DFT results

We ran AM05 on Na₃GaI₄ in I4/mmm, No. 139 (+1.5% [110] uniaxial strain) and found that its atomic volume is 34.8 A^3/atom.

When Mn₄SSe₂Te in Pmm2, No. 25 (at 2 GPa) is calculated with r²SCAN, the atomic volume is 25.6 A^3/atom.

We ran r²SCAN on CuVO₃ in Im3̄, No. 204 ((001) biaxial strain, ε = -1%) and found that its atomic volume is 9.3 A^3/atom.

When Ti₂RhNiAg₂Al₂ in P4mm, No. 99 is calculated with PET-OMat-S (machine-learned potential), the atomic volume is 15.4 A^3/atom.

When stannous oxalate in C2/c, No. 15 is calculated with r2SCAN+rVV10, the atomic volume is 13.2 A^3/atom.

We ran PBEsol on CuCdHgGaTe₄ in I4̄, No. 82 and found that its atomic volume is 30.4 A^3/atom.

We ran HSE06 on cupric bromide in Pa3̄, No. 205 (remark: doubtful) and found that its atomic volume is 22.0 A^3/atom. Measurements on CuBr2 (C2/m) find a volume of 25.58 Å³/atom (293 K, diffraction).

We ran HSE06 on Ti₃Ru₄Zn in R3̄m, No. 166 and found that its atomic volume is 14.0 A^3/atom.

We ran rev-vdW-DF2 on MoReS4 in P-6m2 and found that its atomic volume is 17.7 A^3/atom.

When yttrium ruthenate pyrochlore ((001) biaxial strain, ε = -2%) is calculated with PBEsol (remark: doubtful), the atomic volume is 11.4 A^3/atom.

We ran PBEsol on CsFeO₆I in P312, No. 149 (at 5 GPa) and found that its atomic volume is 15.2 A^3/atom.

When Ag₄Au₄Al in Cm, No. 8 ((001) biaxial strain, ε = +1%) is calculated with r²SCAN, the atomic volume is 17.2 A^3/atom.

We ran PET-OMAD-S (machine-learned potential) on MgLa₃O in Pm3̄m, No. 221 and found that its atomic volume is 26.4 A^3/atom.

We ran MACE-MPA-0 (machine-learned potential) on Re₃Fe₃Ga₂ in Pmmm, No. 47 and found that its atomic volume is 13.7 A^3/atom.

We ran OFR2 on NbMnIrAl in F4̄3m, No. 216 and found that its atomic volume is 13.9 A^3/atom.

We ran LDA on zinc-blende InSb in F-43m (-1.6% biaxial strain in the (110) plane) and found that its atomic volume is 33.0 A^3/atom. As measured, unstrained InSb (F-43m) has a volume of 34.12 Å³/atom (diffraction).

We ran optB88-vdW on Pd₅AuCu₈ in Amm2, No. 38 (at 5 GPa) and found that its atomic volume is 13.2 A^3/atom.

We ran rev-vdW-DF2 on Sc4SeS2 in R-3m and found that its atomic volume is 19.5 A^3/atom.

When HfSn₃S₄Se₂Te₂ in Cm, No. 8 ((001) biaxial strain, ε = -2.4%) is calculated with r2SCAN+D3(BJ), the atomic volume is 25.4 A^3/atom.

When CH₇N₇O₄ in Pc, No. 7 ((001) biaxial strain, ε = +1.5%) is calculated with HSE06+D3, the atomic volume is 9.2 A^3/atom. Experiment gives unstrained CH7N7O4 (Pc) a volume of 9.59 Å³/atom (293 K, diffraction).

We ran PBEsol on GdY₃Cu₂O₈ in Amm2, No. 38 (-1% [010] uniaxial strain) and found that its atomic volume is 12.1 A^3/atom.

When disodium hexafluoroiridate in P3̄1m, No. 162 ((0001) biaxial strain, ε = +0.5%) is calculated with HSE06, the atomic volume is 13.6 A^3/atom.

We ran r2SCAN+SOC on InPd₆Te in P4/mmm, No. 123 and found that its atomic volume is 16.3 A^3/atom.

We ran HISS on BaCa₂Sn in Cmcm, No. 63 and found that its atomic volume is 40.8 A^3/atom.

When C6N6O3 in P21 is calculated with r2SCAN+D4, the atomic volume is 12.9 A^3/atom.

When MgSn₄Te₅ in I4/m, No. 87 is calculated with PBEsol, the atomic volume is 30.2 A^3/atom.

When YZnIn in C2/m is calculated with PBEsol, the atomic volume is 21.8 A^3/atom.

When Cs₂Pt₄SeS₅ in Cm, No. 8 is calculated with HSE06, the atomic volume is 26.6 A^3/atom.

We ran optB88-vdW on PdHF₆ in C2/m, No. 12 ((001) biaxial strain, ε = +0.75%) and found that its atomic volume is 11.7 A^3/atom.

We ran MACE-MPA-0 (machine-learned potential) on Mn₃B₄ in Immm, No. 71 and found that its atomic volume is 7.5 A^3/atom. Measurements on it find a volume of 8.24 Å³/atom (diffraction).

When Mn₂CoSi in I4/mmm, No. 139 is calculated with LDA, the atomic volume is 10.4 A^3/atom.

We ran PBEsol on RhCo₇ in P6̄m2, No. 187 ((112̄0) biaxial strain, ε = -1.2%) and found that its atomic volume is 10.7 A^3/atom.